formula, space group, system, method, remark, result, experiment
tetragonal AgGa3As2Se2, P-4m2, -, MS0, -, hole mass (harmonic mean over directions) 0.111 m_e, -
trigonal Sn2Si3C4Ge, P3m1, -, PBEsol, -, density of states within about 0.2 eV of the Fermi level 0.110 states/eV per atom; shear modulus (Hill average) 77.86 GPa; Young's modulus (Hill average) 196.2 GPa; elastic constant C11 227.2 GPa; elastic constant C12 71.15 GPa; elastic constant C13 80.21 GPa, -
tetragonal Ga6P2As3Sb, P-4m2, -, PBEsol, -, volume 22.7 Å³ per atom, -
tetragonal Sc3HgGa2, P4/mmm, -, GAM, -, density of states within about 0.2 eV of the Fermi level 0.665 states/eV per atom, -
rhombohedral CuSc2O, R3m, -, r²SCAN+rVV10, -, volume 14.4 Å³ per atom, -
C15 LaCo2, Fd-3m, -, HSE06, without LO-TO splitting, highest zone-center phonon frequency 180 cm⁻¹, -
CaZnOS, P63mc, -1.5% uniaxial strain along [11-20], HSE06, -, calculated smallest direct gap 4.030 eV, unstrained CaZnOS (P63mc): band gap = 3.7 eV (experimental value quoted from Sambrook et al. 2007)
TiV2Ga3, Cmmm, +1.2% uniaxial strain along [010], PBEsol, without LO-TO splitting, highest zone-center phonon frequency 316 cm⁻¹, -
orthorhombic GeSi2, Imma, ε_biax = -3% in the (001) plane, HSE06, -, calculated band gap 0.68 eV, -
monoclinic RuO4, C2/c, pressure: 3 GPa, BEEF-vdW, without LO-TO splitting, highest zone-center phonon frequency 951 cm⁻¹, -
trigonal BeZn3S4, P3m1, -, GLLB-SC, -, hole mass (harmonic mean over directions) 0.549 m_e, -
tetragonal TiPd2, I4/mmm, -, r²SCAN+D3(BJ)-ATM, -, density of states within about 0.2 eV of the Fermi level 0.646 states/eV per atom; mean Fermi velocity 3.296 10⁵ m/s, -
orthorhombic BaSrCu3O5, Amm2, ε_biax = -1% in the (001) plane, MACE-MPA-0 (machine-learned potential), -, lowest optical phonon at the zone centre (negative if imaginary) 10.56 cm⁻¹, -
MnIrPtAl, F-43m, -, LDA, -, net magnetic moment 1.09 μB per atom, -
InB3P4, Cm, -, OFR2, -, formation energy -0.10 eV per atom, -
Ag2Zn3Al, R-3m, -, r²SCAN+D3(BJ), -, volume 15.1 Å³ per atom, -
tetragonal Ta3W2Co, P4/mmm, -, HSE06, without LO-TO splitting, highest zone-center phonon frequency 235 cm⁻¹, -
rhombohedral ScCl3, R-3, -, r²SCAN0, -, calculated band gap 6.25 eV, -
Ba2Pt3, P-3m1, -, HISS, -, bulk modulus 34 GPa, -
orthorhombic Ti2TaMo3, Cmmm, -1% [100] uniaxial strain, r²SCAN+SOC, -, "density of states within about 0.2 eV of the Fermi level 1.463 states/eV per atom; energy relative to the unstrained cell 0.379 meV/atom; uniaxial stress, positive in tension -0.665 GPa", -
monoclinic Sr4ZnCdAs4, Cm, -, PBEsol, -, calculated band gap 0.51 eV, -
BeCdZn2S4, Amm2, -, PBEsol, without LO-TO splitting, highest zone-center phonon frequency 492 cm⁻¹, -
orthorhombic In3SbTe2, Immm, pressure: 1 GPa, r2SCAN, -, lattice constant a 4.344 Å; lattice constant b 6.107 Å; lattice constant c 13.03 Å; density 6.928 g/cm³; mean distance to the nearest neighbour 3.028 Å; shortest distance from In to its first shell of neighbours 2.999 Å, -
Ti2CAs, R-3m, -, HSE03, -, density of states within about 0.2 eV of the Fermi level 0.486 states/eV per atom; mean Fermi velocity 4.333 10⁵ m/s, -
orthorhombic ScAl3N4, Amm2, ε_biax = -1% in the (010) plane, r2SCAN, -, lowest optical phonon at the zone centre (negative if imaginary) 172.2 cm⁻¹; mean lattice thermal conductivity at 300 K 89.28 W/(m K); mean lattice thermal conductivity at 300 K with a single isotope of each element 89.35 W/(m K), -
tetragonal Nb2Co, I4/mcm, -, optB88-vdW, -, lowest optical phonon at the zone centre (negative if imaginary) 132.1 cm⁻¹, -
AgNiZn2, P4/mmm, -, PET-OMat-S (machine-learned potential), -, shear modulus (Hill average) 36.57 GPa; Young's modulus (Hill average) 99.19 GPa; elastic constant C11 144.2 GPa; elastic constant C12 93.19 GPa; elastic constant C13 106.7 GPa; elastic constant C33 132.1 GPa, -
trigonal SrNiSeO6, P312, using the SrNiTeO6 cell parameters, PBEsol, doubtful, static dielectric constant 12.9, -
orthorhombic Ba2Cu3Se5, Cmmm, -, HISS, -, density of states within about 0.2 eV of the Fermi level 0.204 states/eV per atom, -
trigonal Pb2CdSTe2, P-3m1, -, SCAN, doubtful: it includes the strain energy of another functional's geometry, formation energy -0.44 eV per atom, -
cubic MoV2, Fd-3m, -, LDA, -, volume 13.5 Å³ per atom, -
monoclinic Na6Al2AsP3, Cm, -, r2SCAN, -, highest zone-centre vibration of the computed cell 403.7 cm⁻¹; energy of mixing from Na3AlAs2 and Na3AlP2 in the Ibam structure 0.764 meV/atom, -